Simulation summary

Nb3W5 (Im-3m) | PET-OMat-S (machine-learned potential) | K0 246 GPa
ScWN3 (P2_1/m) | DFT (PBEsol) | theoretical lowest direct bandgap 1.076 eV
KRbSiF2Cl4 (Cm) | WC (remark: doubtful) | directionally averaged hole effective mass (harmonic mean) 1.440 mₑ
vacancy-ordered double perovskite cesium hexabromotellurate(IV) (Fm-3m) | DFT (PBEsol) (remark: without LO-TO splitting) | highest-frequency Γ mode without LO–TO splitting 193 cm^-1
Cs2Rb3LiF6 (C2) | r2SCAN+D4 (remark: doubtful) | directionally averaged hole effective mass (harmonic mean) 3.747 mₑ
Sc2CdO4 (R3m), lattice fixed to that of Sc2ZnO4 | DFT (r2SCAN) (remark: without LO-TO splitting) | highest-frequency Γ mode without LO–TO splitting 713 cm^-1
NaRuF6 (R-3), biaxially strained by -1% in the (0001) plane | DFT (r2SCAN) | total magnetic moment per atom 0.38 μ_B/atom
WMoO4 (Imm2) | PBEsol+U | electronic DOS in a window of about ±0.2 eV centered on the Fermi energy 0.433 states/eV per atom
Sr2AgAl (Fm-3m), lattice fixed to that of Sr2AgZn | DFT (PBEsol) | electronic DOS in a window of about ±0.2 eV centered on the Fermi energy 0.766 states/eV per atom | average band velocity magnitude at EF 4.272 10⁵ m/s | Drude plasma energy ħω_p averaged over directions 4.103 eV | ⟨ρλ⟩ (orientational average) 15.86 10⁻¹⁶ Ω m²
BeS (beryllium monosulfide) (P-3m1), lattice fixed to that of BeSe | rVV10 (remark: without LO-TO splitting) | highest-frequency Γ mode without LO–TO splitting 482 cm^-1
Hf3ZrTi2Au3Cu3 (Cmm2), +2.4% [001] uniaxial strain, lateral dimensions fixed | HISS | theoretical band gap Eg 0.00 eV
FeNiF6 (R-3) | DFT (PBEsol) (remark: without LO-TO splitting) | highest-frequency Γ mode without LO–TO splitting 507 cm^-1
HfNb2Ru3 (P4/mmm) | DFT (r2SCAN) | formation energy per atom -0.42 eV/atom
zinc-blende GaN (F-43m) | GFN1-xTB (tight binding) | V/N 12.9 Å³/atom; vs experiment: GaN (P63mc): volume = 11.52 Å³/atom (diffraction)
BaZrS3 (barium zirconium trisulfide) (C2/m) | DFT (PBEsol) | K0 43 GPa
In3AlAs4 (P3m1) | hybrid DFT (HSE06) | lowest zone-centre optic mode frequency (negative when imaginary) 39.26 cm^-1